DFT results

Calculations on Al3 As2 N1 [I-4m2] (at a pressure of 16 GPa) with r2SCAN yield a lattice parameter a of 3.632 Å, a c of 14.16 Å, a ρ of 4.354 g/cm3, a mean distance to the closest neighbouring atom of 2.120 Å, a minimum first-shell distance around N of 1.938 Å and a longest center-to-vertex distance in the N coordination polyhedron of 1.938 Å.
With HSE06, we obtain for Cu1 Nb1 Rh2 [P4/mmm] a density of states within about 0.2 eV of the Fermi energy of 0.171 states/eV per atom, a mean magnitude of the group velocity on the Fermi surface of 6.196 10⁵ m/s, a Voigt–Reuss–Hill shear modulus of 109.5 GPa, a Young's modulus E in the Hill approximation of 285.4 GPa, a second-order elastic constant C11 of 350.4 GPa and a second-order elastic constant C12 of 156.6 GPa.
Calculations on WRuAl [P3112] (on the lattice of WCuAl) with r2SCAN yield a density of states within about 0.2 eV of the Fermi energy of 0.649 states/eV per atom.
With r2SCAN, we obtain for Bi1 La6 Se12 [R-3] a ρ of 5.535 g/cm3, a mean distance to the closest neighbouring atom of 2.895 Å, a lattice parameter a of 12.81 Å, a c of 12.61 Å and an average first-shell bond length around the Se site of 2.936 Å.
Calculations on Ga2 Mg3 O6 [R3m] with r²SCAN+D3(BJ)-ATM yield a conduction-band effective mass of 0.31 m₀.
Calculations on N2 O1 Sc1 Ta1 [Ima2] with PBEsol yield a mh* (harmonic average over directions) of 0.379 m₀, a Voigt–Reuss–Hill shear modulus of 113.0 GPa, a Young's modulus E in the Hill approximation of 291.6 GPa, a Voigt-Reuss-Hill Poisson ratio ν_VRH of 0.290 and a polycrystalline longitudinal elastic wave velocity vl of 7.005 km s⁻¹.
With r²SCAN+SOC, we obtain for Be2 Hg2 S5 Zn1 [I-4m2] a computed minimum vertical band gap of 1.413 eV.
Calculations on Hf2 Pt1 Se6 [R-3] with r²SCAN+D3(BJ) yield a mh* (harmonic average over directions) of 0.354 m₀.
Calculations on BaLa2O4 [Cmcm] with HSE06 (remark: without LO-TO splitting) yield a top zone-centre optical mode of 520 1/cm.
With HSE06, we obtain for F6 Mn1 V1 [R-3] (remark: doubtful: it relaxed to a cell whose proportions differ from the given one's by over 8%) a volume per atom of 15.1 Å³ per atom.
Calculations on Cs2 F6 Mn1 V1 [Fm-3m] with PBEsol (remark: without LO-TO splitting) yield a top zone-centre optical mode of 411 1/cm.
With HISS, we obtain for Au1 Ru1 [P4/nmm] a bulk modulus of 209 GPa.
Calculations on 2H-CuAlO2 (-0.8% isotropic strain within the (10-10) plane) with HSEsol yield a volume per atom of 9.6 Å³ per atom. When unstrained CuAlO2 (P63/mmc) is measured, the volume is 9.99 Å³/atom (diffraction).
With r²SCAN+D3(BJ), we obtain for Cd1 Mg1 S6 Zn4 [P3m1] a computed electronic band gap of 2.30 eV.
Calculations on Be1 Cd2 S3 [Cmc2_1] with DD-r²SCANH yield a computed electronic band gap of 3.68 eV.
Calculations on Ge8 Pb1 Si3 [P3m1] with BEEF-vdW yield a volume per atom of 24.6 Å³ per atom.
With AM05, we obtain for Mg1 Pt1 Rh1 Sc1 [F-43m] a computed electronic band gap of 0.00 eV.
With SevenNet-0 (machine-learned potential), we obtain for ZrAs [P63mc] (remark: doubtful: it relaxed to a cell whose proportions differ from the given one's by over 8%) an E − E(P63/mmc) of 719.1 meV atom⁻¹.
With r²SCAN+D3(BJ)-ATM, we obtain for Hf1 La2 Mg1 O6 [C2/m] a ΔEf of -3.67 eV/atom.
Calculations on Br3 Cl1 K1 O1 V1 [P1] (+1.5% isotropic strain within the (001) plane) with HSE06 yield a computed minimum vertical band gap of 2.053 eV.
With PET-OMat-S (machine-learned potential), we obtain for L12 CrPt3 [Pm-3m] (+1.5% biaxial strain in the (110) plane) a lowest ω_opt(Γ) (< 0 if imaginary) of 104.5 1/cm.
Calculations on Al4 N3 P1 [P-43m] with PET-MAD-S 1.6 (machine-learned potential) yield a polycrystalline longitudinal elastic wave velocity vl of 10.10 km s⁻¹, a transverse elastic wave velocity in the polycrystal of 5.826 km s⁻¹ and a Debye temperature derived from elastic moduli of 827.5 K.
Calculations on Pt1 S3 Se1 W1 [Cm] with r²SCAN+rVV10 yield a volume per atom of 19.9 Å³ per atom.
Calculations on Al1 Ge1 Mn2 [I4mm] with AM05 yield a density of states within about 0.2 eV of the Fermi energy of 0.648 states/eV per atom and a mean magnitude of the group velocity on the Fermi surface of 1.958 10⁵ m/s.
Calculations on Si2 Sn3 [R3m] with PET-OMAD-S (machine-learned potential) yield a Debye temperature derived from elastic moduli of 244.7 K.
Calculations on Hf1 N2 Ti2 [Immm] (at a pressure of 2.5 GPa) with r2SCAN yield a lowest ω_opt(Γ) (< 0 if imaginary) of 154.7 1/cm.
With HSE06, we obtain for C2 N3 Ta2 Ti3 [P3m1] a density of states within about 0.2 eV of the Fermi energy of 0.332 states/eV per atom, a spin polarization near the Fermi level of 51.48 % and a highest spin magnetic moment among all atomic sites of 0.601 μ_B.
With r2SCAN, we obtain for Si4 Ta1 Ti3 [Pm] a volume per atom of 14.8 Å³ per atom.
Calculations on O2 Si1 [P2_1/c] (-0.75% isotropic strain within the (100) plane) with Vashishta (force field) yield a mean in-plane stress σ∥ (positive = tensile) of -0.252 GPa.
With LDA, we obtain for N4 Sc1 Zr3 [Pm-3m] a density of states within about 0.2 eV of the Fermi energy of 0.293 states/eV per atom.
Calculations on Ag1 K3 O2 Rb2 Te1 [Pmm2] with r2SCAN yield an εs of 7.0.
Calculations on Co1 Ge1 La2 [R3m] (cell parameters taken from La2CoSi) with PBEsol yield a computed electronic band gap of 0.00 eV.